Calculated properties

formula & space group & method & volume per atom [Å3/atom] & observed \\
\hline
TiCo6Si5Ge & P-6m2 & PET-OMat-S (machine-learned potential) & 11.9 & - \\
LiMg2Ag & Fm-3m & revTPSS & 18.1 & - \\
Al3GaN4 & Pm-3m & r²SCAN & 8.6 & - \\
zinc-blende CdS & F-43m & GGA-PBEsol & 24.6 & volume = 24.81 Å³/atom (diffraction) \\